Calculated properties

We ran GGA-PBEsol on strontium chromium oxide (Sr3Cr2O8) in C2 and found that its volume is 13.6 Å³/atom. Measurements on Sr3Cr2O8 (R-3m) find a volume of 13.89 Å³/atom (diffraction).